First-principles data

Q: What does r2SCAN+D4 give for O substituting for S in β-HgS (space group F-43m) (3.7% O)?
A: The calculated E_LUMO − E_HOMO is 0.000 eV.

Task: estimate the HSE06+D3 result for a sheet of BiSb5SeTe8 (space group Cm) (2 layers).
Answer: cleavage energy 0.27 J m-2

Task: estimate the r2SCAN+D3(BJ)-ATM result for a hafnium-for-titanium substitution (HfTi) in ZnTiF6 (space group #163) (sublattice concentration 1/6).
Answer: calculated largest Eg near the Fermi energy 4.548 eV and calculated E_LUMO − E_HOMO 4.548 eV

Task: estimate the PET-OMAD-S (machine-learned potential) result for Pd7InGe2 (space group #139).
Answer: K0 158 GPa

Task: estimate the HSE06 result for Fe8Sn (space group #139) (remark: doubtful: it includes the strain energy of another functional's geometry).
Answer: enthalpy of formation 0.51 eV atom⁻¹

Task: estimate the r2SCAN+SOC result for neutral carbon in an interstitial position (C_i) in Au5Ag (space group #123) (in the silver-rich limit, using a cell of 24 atoms) (remark: doubtful: it includes the strain energy of another functional's geometry).
Answer: ΔEf 4.32 eV

Task: estimate the r²SCAN result for W substituting for Cr in NbCrN (space group P4/nmm) (1 in 8).
Answer: substitutional energy -0.03 eV

Task: estimate the PBEsol result for a bromine-for-chlorine substitution (BrCl) in a sheet of CoO8Cl2 (sublattice concentration 1/6).
Answer: IP 7.05 eV

Q: What does r²SCAN give for the (101) face of CaAu4Ag2 (space group #139) (8.5 Å thick film)?
A: The near-Fermi-level density of states (DOS, window half-width ≈ 0.2 eV) is 0.279 states/eV per atom.

Q: What does r2SCAN+D3(BJ) give for a sheet of CuAsSe2 (space group #62) (number of layers: 2)?
A: The mean distance to the closest neighbouring atom is 2.358 Å, the vertical height h between the lowest and highest atoms is 12.60 Å and the mean layer spacing is 7.395 Å.

Task: estimate the HSE06 result for the (010) surface of Ga5P3As2 (space group Imm2) (9.8 Å film).
Answer: calculated band gap 1.61 eV
When bulk GaAs0.4P0.6 (alloy, F-43m) is measured, the band gap is 2.1 eV (300 K).

Task: estimate the HSE06 result for SrCaPb2Te4 (space group #10).
Answer: calculated largest Eg near the Fermi energy 2.077 eV and calculated E_LUMO − E_HOMO 2.077 eV

Q: What does LAK give for P substituting for Se in YSeF (space group P63/mmc) (1 in 8)?
A: The calculated E_LUMO − E_HOMO is 0.000 eV.

Q: What does r²SCAN give for the (10-11) face of D019 WIr3 (6.4 Å thick film)?
A: The calculated band gap is 0.00 eV.

Task: estimate the PBEsol result for an iridium-for-tin substitution (IrSn) in D019 Ti3Sn (sublattice concentration 1/6).
Answer: near-Fermi-level density of states (DOS, window half-width ≈ 0.4 eV) 1.221 states/eV per atom

Q: What does r²SCAN give for the (110) face of Hf3GaN (space group #63) (6.4 Å thick film)?
A: The near-Fermi-level density of states (DOS, window half-width ≈ 0.2 eV) is 0.807 states/eV per atom.

Q: What does HSE06 give for neutral antisite aluminum on the ytterbium sublattice (AlYb) in YbGa2Al2 (space group #139) (supercell size: 25 atoms)?
A: The near-Fermi-level density of states (DOS, window half-width ≈ 0.4 eV) is 0.262 states/eV per atom.

Q: What does r²SCAN give for TiNb7Al4C4 (space group #156)?
A: The near-Fermi-level density of states (DOS, window half-width ≈ 0.4 eV) is 0.355 states/eV per atom.

Task: estimate the LDA result for the (110) face of HgZnS2 (space group #31) (10.6 Å thick film).
Answer: EA 5.25 eV

Task: estimate the HSE06+D3(BJ) result for a sheet of Sn4PtS8Se2 (space group #8) (number of layers: 1).
Answer: calculated direct gap Eg,dir 2.068 eV

Task: estimate the r2SCAN+SOC result for Ca substituting for In in PdIn (space group Pm-3m) (1 in 16) (remark: doubtful).
Answer: substitutional energy -0.63 eV

Task: estimate the r2SCAN+rVV10 result for a neutral missing aluminum atom (VAl) (next to 6 Al and 6 Ti) in Ti4Al5 (space group #139) (supercell size: 27 atoms).
Answer: near-Fermi-level density of states (DOS, window half-width ≈ 0.4 eV) 0.733 states/eV per atom

Q: What does r²SCAN give for a neutral missing tin atom (VSn) (site 1 of 3) in Sn3Si7 (space group #44) (supercell size: 30 atoms)?
A: The near-Fermi-level density of states (DOS, window half-width ≈ 0.4 eV) is 0.097 states/eV per atom.

Task: estimate the r²SCAN result for a neutral missing aluminum atom (VAl) (site 3 of 3) in Sr2Zn3InAl4 (space group #115) (supercell size: 30 atoms).
Answer: average outward displacement of the defect's nearest neighbors -0.054 Å and maximum change in position of a host atom 0.375 Å

Task: estimate the r2SCAN+D3(BJ) result for a sheet of SrO4Cl2 (space group Ccce) (1 layer).
Answer: cleavage energy 0.29 J m-2

Task: estimate the HSE06 result for the (11-20) face of Hf4ZnAlN2 (space group #187) (8.0 Å thick film).
Answer: calculated band gap 0.00 eV

Q: What does HSE06 give for the (11-20) face of BaCo2F6 (space group #162) (10.6 Å thick film)?
A: The calculated band gap is 4.92 eV.

Task: estimate the vdW-DF3-opt2 result for Bi substituting for Al in fluorite-type PtAl2 (space group Fm-3m) (1 in 16).
Answer: substitutional energy 1.96 eV

Q: What does LDA give for a boron-for-germanium substitution (BGe) in spinel Ni2GeO4 (sublattice concentration 1/4) (remark: doubtful: it includes the strain energy of another functional's geometry)?
A: The substitutional energy is -0.41 eV.

Q: What does GW (G0W0 from r2SCAN) give for the (001) face of RhTaO4 (space group #13) (5.1 Å thick film)?
A: The calculated band gap is 1.97 eV.

Task: estimate the r2SCAN+D3(BJ) result for a sheet of InAlCl6 (space group #5) (number of layers: 1).
Answer: calculated band gap 4.63 eV

Task: estimate the r2SCAN+SOC result for HfPd5In4 (space group #123).
Answer: near-Fermi-level density of states (DOS, window half-width ≈ 0.4 eV) 0.352 states/eV per atom